Simulation summary

* LaIn2Sn in P4/mmm: vdW-DF3-opt1 electronic DOS in a window of about ±0.4 eV centered on the Fermi energy 0.532 states/eV per atom
* orthorhombic NiGaAlO4 in Imma, orthorhombic, point defect Sn_Ga, 1 in every 4 substituted: PBEsol+DMFT (remark: not the ground state) largest screened d-shell local moment in the paramagnetic phase 1.874 Bohr magnetons, max. d-shell μ_inst 1.910 Bohr magnetons
* rhombohedral Zr3NbN4 in R-3m, rhombohedral, (11-20) surface, 6.4-Å-thick slab: r2SCAN work function Φ 2.86 eV
* orthorhombic In2Ga2AsSb3 in Amm2, orthorhombic: SOGGA ΔEf -0.06 eV per atom
* tetragonal NbFePd14 in P4/mmm, tetragonal, point defect Fe_Pd^× (site 4 of 5), 32 atoms per supercell, pure elements as reference: HSE06 (remark: doubtful: it includes the strain energy of another functional's geometry) formation energy E_f -0.62 eV
* NiYb in Pnma, (010) surface, 9.7 Å film: PBEsol (remark: doubtful) surface energy 1.37 J m⁻²
* rock-salt VN in Fm-3m, cubic: PBEsol electronic DOS in a window of about ±0.4 eV centered on the Fermi energy 0.837 states/eV per atom, polycrystalline shear modulus in the Voigt-Reuss-Hill approximation 179.2 GPa, Young's modulus E in the Hill approximation 458.3 GPa, C11 701.9 GPa, C12 167.1 GPa, C44 136.4 GPa; vs observed: shear modulus = 142 GPa (NaCl type), Young's modulus = 380 GPa (cubic, 298 K); VN (Fm-3m): C12 = 135 GPa (film, line-focus acoustic microscopy), C44 = 133 GPa (film, line-focus acoustic microscopy); VN (cubic, Fm-3m): C11 = 530 GPa (epitaxial single-crystal film on MgO(001), 1.2 um thick, SAW velocity directional variation)
* hexagonal Nb2PtAl3 in P63/mmc, hexagonal, (10-10) surface, 4.5-Å-thick slab: r2SCAN+SOC electronic DOS in a window of about ±0.2 eV centered on the Fermi energy 0.930 states/eV per atom
* trigonal Ba3Hf2ZrO9 in P-3m1, trigonal, point defect Vac_Ba^× (site 2 of 2), 45 atoms per supercell, pure elements as reference: r2SCAN formation energy E_f 9.51 eV
* hexagonal NbMoRuC in P-6m2, hexagonal: r2SCAN electronic DOS in a window of about ±0.4 eV centered on the Fermi energy 0.590 states/eV per atom
* cubic HfZrRuRh in F-43m, cubic: r2SCAN+rVV10+SOC (remark: doubtful) mean magnitude of the group velocity on the Fermi surface 4.030 10⁵ m/s
* HfRhAs in Pnma, neutral As vacancy, 24-atom cell, from the pure elements: PBEsol formation energy E_f 3.38 eV
* monoclinic CsBe2I5 in C2, monoclinic, point defect Vac_Cs^×, 32-atom host supercell: PBEsol+D3(BJ) (remark: doubtful: the moment doesn't fit the electron count, so bands are partly filled on this k-mesh) net spin magnetization integrated over the cell 0.857 Bohr magnetons, largest single-site spin moment (m_max) 0.063 Bohr magnetons
* hexagonal Zr2In in P63/mmc, hexagonal, (10-10) surface, 8.7-Å-thick slab: r2SCAN surface energy 1.81 J m⁻²
* monoclinic Hf3Se4 in C2/m, monoclinic: HISS electronic DOS in a window of about ±0.2 eV centered on the Fermi energy 0.377 states/eV per atom
* orthorhombic IrCo4Al5 in Cmmm, orthorhombic: PET-OMat-S (machine-learned potential) compression modulus 184 GPa
* monoclinic In4Ga4Se7Te in Pm, monoclinic, point defect Zn_In (site 1 of 4), 1 in every 8 substituted: GAM computed largest energy gap near the Fermi level 0.453 eV, computed E_gap (HOMO-LUMO) 0.000 eV
* orthorhombic V3C in Cmcm, orthorhombic, (110) surface, 8.4-Å-thick slab: HISS computed energy band gap 0.00 eV
* Pb2SnS3, (100) film, about 8 Å thick ({110} on the underlying cubic axes), with Zn for the outermost Pb: LDA+U ionization potential 5.17 eV
* trigonal AgAlS2 in P3m1, trigonal, point defect Te_S (4-fold site), 2.78% Te doping: HSE12 computed largest energy gap near the Fermi level 2.809 eV, computed E_gap (HOMO-LUMO) 2.809 eV; vs observed: undoped AgAlS2 (chalcopyrite, I-42d): band gap = 3.13 eV
* tetragonal Mn2Au3Al in P4mm, tetragonal: HSE06 magnetic moment per atom 1.49 μB per atom
* corundum-type In2O3 in R-3c, Au substituting for In, 3.57% Au: N12 (remark: doubtful) computed largest energy gap near the Fermi level 0.977 eV; vs observed: undoped In2O3 (corundum type, R-3c): band gap = 3.0 eV (approximate)
* monoclinic ordered AlAs0.8Sb0.2 in C2/m, monoclinic: PBEsol lattice parameter along the a axis 6.486 Å, cell length b 3.722 Å, lattice parameter c 15.98 Å, calculated density 4.830 g/cm³, mean NN distance 2.620 Å, mean interatomic distance between arsenic and its 6 nearest neighbouring atoms 2.623 Å
* rutile TiO2 in P42/mnm, tetragonal, point defect Br_O, 1 in every 32 substituted: LDA (remark: doubtful: the moment doesn't fit the electron count, so bands are partly filled on this k-mesh) net spin magnetization integrated over the cell 0.663 Bohr magnetons, largest single-site spin moment (m_max) 0.133 Bohr magnetons